Calculated properties

When MgY2ScC in P4/mmm is calculated with optB88-vdW, the density of states within about 0.4 eV of the Fermi level is 0.908 states/eV per atom. We ran HSE12+SOC on a (11-20) film of MgZnIn (about 9 Å thick, with Al for the outermost In) and found that its work function is 4.18 eV. We ran r2SCAN on rhombohedral Au3Rb2CsSb2 in #166 and found that its bulk modulus is 19 GPa. We ran PBEsol on Sb substituting for Ge (next to 3 Si and 1 Sn) in SnSi5Ge6 in P2 (1 in 12) (remark: doubtful) and found that its substitution energy is 0.80 eV. We ran r2SCAN on Mg-site In (InMg) (next to 2 Ag, 9 Mg and 3 Rh) in monoclinic AgRhMg3 in #15 (1 of 18 replaced) and found that its lattice constant a is 4.594 Å, its lattice constant b is 16.30 Å, its lattice constant c is 4.600 Å, its mean distance from the doped site to its 14 nearest neighbours is 3.061 Å and its change in volume per atom is 0.186 %. When the (100) face of tetragonal ordered MgS0.2Te0.8 in #119 (4.5 Å thin film) is calculated with optB86b-vdW (remark: doubtful: the cells may differ in a second way, such as a distortion that only some of them made, so their differences needn't come from the stated change), the ionization energy is 5.65 eV. When K2PuCl6 in C2/m is calculated with PBEsol, the volume is 30.0 Å³ per atom. Experiment gives it a volume of 31.14 Å³/atom (diffraction). When a neutral P vacancy (VP) (site 2 of 3) in rhombohedral ordered GaP0.375As0.625 in #160 (48 atoms per supercell, pure elements as reference) is calculated with r2SCAN+D4 (remark: doubtful: it includes the strain energy of another functional's geometry), the formation energy is 3.89 eV. When the (100) face of tetragonal PdYBC in #129 (9.3 Å thin film) is calculated with HSE06, the calculated band gap is 0.00 eV. When tetragonal SnIr2LaSb in #129 is calculated with rev-vdW-DF2 (remark: doubtful: it includes the strain energy of another functional's geometry), the formation energy is -0.40 eV per atom. We ran SevenNet-0 (machine-learned potential) on a neutral Te vacancy in ZrNbSe2Te2 in P2/m (24-atom cell, from the pure elements) (remark: doubtful: it includes the strain energy of another functional's geometry) and found that its formation energy is 1.89 eV. When orthorhombic Cu2Mg5Ca in #71 is calculated with HSEsol, the calculated band gap is 0.00 eV. When Ca-site Na (NaCa) in rhombohedral RhCaF6 in #148 (1 of 4 replaced) is calculated with r2SCAN, the net spin moment of the cell is 5 μB and the largest spin moment on one atom is 0.790 μB. We ran PET-MAD-S 1.6 (machine-learned potential) on the (110) face of marshite (copper(I) iodide) (10.5 Å thin film) and found that its surface energy is 0.16 J/m². We ran PBEsol on a neutral Te interstitial in Cs2TeI6 in Fm-3m (36-atom cell) and found that its calculated widest gap near the Fermi level is 0.665 eV and its calculated gap between filled and empty levels is 0.665 eV. Experiment gives undoped Cs2TeI6 (Fm-3m) an optical gap of 1.59 eV (approximate, UV-visible diffuse reflectance). We ran PBEsol on Cd-site Hg (HgCd) in sphalerite-type cadmium selenide (1 of 16 replaced) and found that its substitution energy is 0.75 eV.